First-principles data

Crystal & Space group & Functional & Remark & Result & experiment \\
\hline
Gd$_{2}$GeO$_{5}$ & C2/c & r2SCAN shifted to the HSE06 gap & - & index of refraction for b-polarized light (589 nm) 1.87; real part of the refractive index at 589 nm with the electric field 58° off the a axis 1.89; n at 589 nm along the indicatrix axis 27° from the crystallographic c axis 1.90 & Gd2GeO5 (P21/c): refractive index 1.941 \\
Ba$_{3}$In$_{8}$Ge$_{3}$ & Immm & r2SCAN meta-GGA & - & average net Bader charge per Ba atom 1.20 e; average net Bader charge per In atom -0.24 e; average net Bader charge per Ge atom -0.56 e & - \\
Mn$_{2}$Nb$_{3}$VO$_{12}$ & Pc & HSE06 hybrid DFT & - & computed smallest valence-to-conduction band separation at the same k-point 2.21 eV & - \\
Cs$_{2}$MnI$_{2}$Cl$_{2}$ & C2/m & r2SCAN+U+rVV10 & - & computed smallest valence-to-conduction band separation at the same k-point 4.10 eV; computed SOC-corrected band gap 3.80 eV & - \\
In$_{3}$SnSe$_{4}$ & I4/mmm & r2SCAN+rVV10 & - & mean interband ε″ (800–2500 nm) 14 & - \\
Ba$_{4}$Co$_{3}$NbO$_{12}$ & P1 & r2SCAN+U & - & electron occupation of the 5p subshell per barium atom 5.9; band center ε_5p − E$_{VBM}$ of occupied Ba states -10.60 eV; electron occupation of the 3d subshell per cobalt atom 7.0; band center ε_3d − E$_{VBM}$ of occupied Co states -3.08 eV; electron occupation of the 4d subshell per niobium atom 2.7; band center ε_4d − E$_{VBM}$ of occupied Nb states -3.81 eV & - \\
C$_{10}$H$_{13}$Cl$_{2}$N$_{3}$O$_{4}$ & P$\bar{1}$ & HSE06 hybrid DFT & - & computed band gap E$_{g}$ 4.3 eV & - \\
RbBaCrS$_{4}$ & P2$_{1}$/m & r2SCAN+rVV10 & - & Cr–S nearest-neighbor distance 2.10 Å; Ba–S nearest-neighbor distance 3.13 Å; Rb–S nearest-neighbor distance 3.38 Å & - \\
CrMn5Co2 & I4/mmm & r2SCAN meta-GGA & - & reflectance dip wavelength 560 nm; reflectance at the dip 52 % & - \\
CaZn$_{3}$In & Cmme & r2SCAN meta-GGA & - & electron occupation of the 3d subshell per zinc atom 10; normalized first moment of the occupied Zn 3d projected density of states about E$_{F}$ -7.46 eV; electron occupation of the 5s subshell per indium atom 1.5; normalized first moment of the occupied In 5s projected density of states about E$_{F}$ -5.66 eV; electron occupation of the 5p subshell per indium atom 3.2; normalized first moment of the occupied In 5p projected density of states about E$_{F}$ -2.84 eV & - \\
La2Ni4AgSi3 & P-4m2 & r2SCAN meta-GGA & - & average net Bader charge per La atom 1.55 e; average net Bader charge per Ni atom -0.51 e; average net Bader charge per Ag atom -0.33 e; average net Bader charge per Si atom -0.24 e & - \\
ZrCo$_{3}$Si$_{2}$ & P6/mmm & r2SCAN meta-GGA & - & elastic stiffness constant C$_{11}$ 403 GPa; elastic stiffness constant C$_{12}$ 93.3 GPa; elastic stiffness constant C$_{13}$ 132 GPa; elastic stiffness constant C$_{33}$ 468 GPa; elastic stiffness constant C$_{44}$ 131 GPa & - \\
C$_{12}$H$_{12}$CuN$_{2}$O$_{2}$S & P$\bar{1}$ & HSE06 hybrid DFT & - & largest sphere-integrated Cu moment magnitude 0.72 μ_B & - \\
Sc$_{2}$CuSi & Amm2 & r2SCAN meta-GGA & - & interband contribution to ε$_{2}$ at 0.5 eV 41; interband contribution to ε$_{2}$ at 0.75 eV 38; interband contribution to ε$_{2}$ at 1 eV 30; interband contribution to ε$_{2}$ at 1.25 eV 25; interband contribution to ε$_{2}$ at 1.5 eV 24; interband contribution to ε$_{2}$ at 2 eV 18 & - \\
HfTi$_{2}$NiCu$_{2}$Al$_{3}$ & Amm2 & r2SCAN meta-GGA & - & hyperbolic window width 0.00 eV; mean interband ε″ (800–2500 nm) 43 & - \\
argyrodite Ag$_{8}$SiSe$_{6}$ & Pmn2$_{1}$ & r2SCAN + SOC & - & valence-band spin splitting 67 meV; conduction band spin-splitting energy 0.00 meV; spin-splitting strength α in the conduction band 0.20 eV Å & - \\
Cu2Au8Ga & C2/m & r2SCAN meta-GGA & - & electron occupation of the 3d subshell per copper atom 9.8; normalized first moment of the occupied Cu 3d projected density of states about E$_{F}$ -2.37 eV; electron occupation of the 5d subshell per gold atom 9.7; normalized first moment of the occupied Au 5d projected density of states about E$_{F}$ -4.59 eV; electron occupation of the 4s subshell per gallium atom 1.5; normalized first moment of the occupied Ga 4s projected density of states about E$_{F}$ -6.47 eV & - \\
Ta2Nb3Au & P4/mmm & r2SCAN meta-GGA & - & Ta-5d N(E$_{F}$) per eV per Ta atom 0.67; Nb-4d N(E$_{F}$) per eV per Nb atom 1.11; Au-5d N(E$_{F}$) per eV per Au atom 0.23 & - \\
NaLi$_{2}$Bi$_{3}$S$_{6}$ & C2/m & r2SCAN meta-GGA & - & average QTAIM atomic volume of Na 9.0 Å3; average QTAIM atomic volume of Li 4.2 Å3; average QTAIM atomic volume of Bi 21.5 Å3; average QTAIM atomic volume of S 31.1 Å3 & - \\
Al1 Ca3 Ga1 Si2 & Imm2, #44 & r2SCAN meta-GGA & - & B$_{0}$ 54 GPa & - \\
KTcCl3 & C2/c & r2SCAN+rVV10 & - & effective mass of electrons at an angle of 6° to the normal of the ab plane 7.5 m_e; m$_{e}$*[010] 49 m_e & - \\
ordered Ti$_{2}$Sn$_{0.5}$Si$_{0.5}$C & P$\bar{6}$m2 & r2SCAN meta-GGA & - & Ti–C nearest-neighbor distance 2.12 Å; Ti–Si nearest-neighbor distance 2.69 Å; Ti–Sn nearest-neighbor distance 2.95 Å & - \\
Y$_{6}$Rh$_{5}$Cu & Cmmm & r2SCAN meta-GGA & - & hyperbolic window width 0.00 eV; mean interband ε″ (800–2500 nm) 35 & - \\
La$_{2}$IrPt$_{3}$Ge$_{4}$ & P$\bar{4}$m2 & r2SCAN meta-GGA & - & V/N 19 Å^3/atom & - \\
Ba2Rh12Si7 & P-6 & r2SCAN meta-GGA & - & ħω_p 2.05 eV; root mean square (RMS) electron velocity on the Fermi surface 2.19 ×10⁵ m/s; resistivity–mean free path product (ρλ) 28.1 ×10⁻¹⁶ Ω m²; plasma frequency along the direction where it is lowest 1.67 eV; ω$_{p}$,max 2.67 eV; resistivity × MFP along the best axis 17.2 ×10⁻¹⁶ Ω m² & - \\
Ti2TaIn & P4/mmm & r2SCAN meta-GGA & - & V/N 18 Å^3/atom & - \\
Rb$_{3}$Nd$_{2}$PmS$_{6}$ & C2/m & HSE06 hybrid DFT & 4f levels left out & computed smallest valence-to-conduction band separation at the same k-point 3.43 eV & - \\
MgAl2O4 & Cmcm & r2SCAN meta-GGA & - & shear modulus 134 GPa; modulus of elasticity 334 GPa; Poisson's ratio ν 0.24; D$_{calc}$ 3.96 g/cm³; bulk modulus −V(∂P/∂V) 218 GPa; A^U 0.77 & bulk modulus 204 GPa (powder, X-ray diffraction in a helium-loaded diamond anvil cell); MgAl2O4 (Fd-3m): Young's modulus 250 GPa (ceramic); MgAl2O4 (spinel, Fd-3m): shear modulus 109 GPa, Poisson's ratio 0.26 (polycrystal, 293 K), density 3.6 g/cm³ (296 K) \\
RbAg2ICl6 & P1 & r2SCAN+rVV10 & - & electron occupation of the 4p subshell per rubidium atom 6.0; band center ε_4p − E$_{VBM}$ of occupied Rb states -9.68 eV; electron occupation of the 4d subshell per silver atom 9.9; band center ε_4d − E$_{VBM}$ of occupied Ag states -2.13 eV; electron occupation of the 5p subshell per iodine atom 4.0; electron occupation of the 3p subshell per chlorine atom 5.5 & - \\
C$_{12}$H$_{12}$Cl$_{2}$CuN$_{4}$O$_{10}$ & P$\bar{1}$ & HSE06 hybrid DFT & - & largest sphere-integrated Cu moment magnitude 0.74 μ_B & - \\
Y$_{2}$CoCu & Amm2 & r2SCAN meta-GGA & - & zz component of the Co electric-field-gradient tensor in its principal axis system 3.94 ×10²¹ V/m²; EFG asymmetry parameter η at the Co site 0.84; magnitude of the Co quadrupole coupling constant 40.0 MHz; highest ν$_{NQR}$(Co) 7.92 MHz; zz component of the Cu electric-field-gradient tensor in its principal axis system -6.35 ×10²¹ V/m²; EFG asymmetry parameter η at the Cu site 0.23 & - \\
Fe$_{3}$CoAl$_{4}$ & P4/mmm & r2SCAN meta-GGA & - & magnetic moment 0.0 μ_B/atom & - \\